Simulation summary

[r²SCAN] rhombohedral VFe₅Si₂ [R3̄m, rhombohedral]: theoretical energy gap = 0.00 eV
[HSE] monoclinic CaCoC₂ [Cc, monoclinic]: theoretical energy gap = 0.57 eV
[r²SCAN] monoclinic K(F₂)₂(HF₂) [C2/m, monoclinic]: theoretical energy gap = 3.17 eV
[r2SCAN+rVV10] CsTlCl2 [R-3m]: theoretical energy gap = 3.78 eV
[HSE] monoclinic Fe₂InO₄ [Cm, monoclinic]: theoretical energy gap = 0.65 eV
[r²SCAN] orthorhombic ZrNb₃C₄ [Cmmm, orthorhombic]: theoretical energy gap = 0.00 eV
[r²SCAN] rhombohedral Fe₆CoNi [R3̄m, rhombohedral]: theoretical energy gap = 0.00 eV
[HSE] monoclinic In₃CrO₆ [P2₁/c, monoclinic]: theoretical energy gap = 2.46 eV
[HSE] Rb2BeTiSe4 [Fddd]: theoretical energy gap = 2.60 eV
[HSE] CsNa2As [Pmmn]: theoretical energy gap = 0.77 eV
[HSE] tetragonal Ni₂PdCuN [P4/mmm, tetragonal]: theoretical energy gap = 0.00 eV
[r²SCAN] CsCl-type CsAu [Pm-3m]: theoretical energy gap = 1.32 eV [observed: optical gap = 2.6 eV (optical absorption)]
[HSE] monoclinic Y₂NiB₄O₁₀ [P2₁/c, monoclinic]: theoretical energy gap = 5.25 eV
[HSE] FrK2Ho(PO4)2 [P-3m1] (remark: 4f levels left out): theoretical energy gap = 6.60 eV
[HSE] tetragonal SrAg₂MnS₄ [I4̄2m, tetragonal]: theoretical energy gap = 0.00 eV
[r²SCAN] trigonal W₃MoFe₈ [P3m1, trigonal]: theoretical energy gap = 0.00 eV
[HSE] monoclinic Cs₂Na₂IrO₄ [C2/m, monoclinic]: theoretical energy gap = 2.20 eV
[GW (G0W0 from r2SCAN)] triclinic MgS₂O₇ [P1̄, triclinic]: theoretical energy gap = 10.11 eV
[HSE] monoclinic LiTlHgF₄ [P2₁/m, monoclinic]: theoretical energy gap = 3.46 eV
[HSE] triclinic C₁₆H₁₃BrO₄ [P1̄, triclinic]: theoretical energy gap = 3.50 eV
[HSE] hexagonal AcAuGe [P6₃/mmc, hexagonal]: theoretical energy gap = 0.00 eV
[HSE] trigonal KTmMgBr₆ [P3̄1c, trigonal] (remark: 4f levels left out): theoretical energy gap = 5.73 eV
[GW (G0W0 from r2SCAN)] monoclinic Zn₂Si₂As₃P [C2, monoclinic]: theoretical energy gap = 1.95 eV
[HSE] orthorhombic Ce₂SiO₄Te [Pbcm, orthorhombic]: theoretical energy gap = 2.92 eV